CaF2-type CoSi2, -1.5% isotropic strain within the (001) plane
functional: PBE
volume: 12.7 Å³ per atom
experimental value: unstrained CoSi2 (Fm-3m): volume 12.87 Å³/atom (diffraction)

In2NAs (#160), uniaxial strain ε = +1% along [0001]
functional: MACE-MPA-0 (machine-learned potential)
volume: 22.4 Å³ per atom

rock-salt PbSe
functional: rev-vdW-DF2
volume: 29.4 Å³ per atom
experimental value: volume 28.67 Å³/atom (298 K, diffraction)

MnRuCo2Pt2Ni2 (P4/mmm), -1.2% biaxial strain in the (001) plane
functional: SevenNet-0 (machine-learned potential)
remark: doubtful: it relaxed to a cell whose proportions differ from the given one's by over 8%
volume: 12.6 Å³ per atom

Ga3PAs2 (#156), +1.5% isotropic strain within the (0001) plane
functional: PBE
volume: 23.3 Å³ per atom

Ba2TaRuO6 (#123), uniaxial strain ε = -2% along [100]
functional: PBEsol
remark: doubtful
volume: 13.0 Å³ per atom

SmYFe17 (R3m)
functional: PBE
volume: 13.6 Å³ per atom

TiCr3O6 (R3), +1% uniaxial strain along [1-100]
functional: MACE-MPA-0 (machine-learned potential)
volume: 10.7 Å³ per atom

BaIn2Si2 (#99)
functional: PBEsol
volume: 30.9 Å³ per atom

Mo
functional: PBEsol
volume: 15.3 Å³ per atom
experimental value: volume 15.58 Å³/atom (diffraction)

CoZn (#187), +0.75% isotropic strain within the (0001) plane
functional: CHGNet 0.3.0 (machine-learned potential)
volume: 12.5 Å³ per atom

1T-RhTe2 (#164)
functional: r2SCAN+rVV10
volume: 24.1 Å³ per atom
experimental value: RhTe2 (Pa-3): volume 22.27 Å³/atom (diffraction)

Mn3Cu3AsP2 (#189)
functional: PBE
remark: not the ground state
volume: 13.3 Å³ per atom

ordered In0.6Ga0.4P0.6As0.4 (#44)
functional: PBE
volume: 25.5 Å³ per atom

CuPt-ordered InP0.5As0.5 (#160), +2% isotropic strain within the (0001) plane
functional: PBE
volume: 28.8 Å³ per atom

TiNb4C2N3 (#166), pressure: 7.5 GPa
functional: PBEsol
volume: 10.3 Å³ per atom